{"compound": "zinc-blende GaN", "system": "+2.4% uniaxial strain along [001]", "method": "revPBE+D3", "volume per atom [Å³/atom]": 12.0, "measured": "unstrained GaN (P63mc): volume = 11.52 Å³/atom (diffraction)"}
{"compound": "InB2N2P", "space_group": "P3m1, trigonal", "method": "DFT (r2SCAN)", "harmonic mean of the directional hole effective masses [mₑ]": 0.320}
{"compound": "BiTeCl", "space_group": "P6_3mc, hexagonal", "system": "+2% biaxial strain in the (0001) plane", "method": "PBE+D3(BJ)", "lowest zone-centre optic mode frequency (negative when imaginary) [cm^-1]": 19.17}
{"compound": "WZrC2", "space_group": "P-6m2, hexagonal", "system": "-1% biaxial strain in the (0001) plane", "method": "PET-OMat-S (machine-learned potential)", "lowest zone-centre optic mode frequency (negative when imaginary) [cm^-1]": 144.6}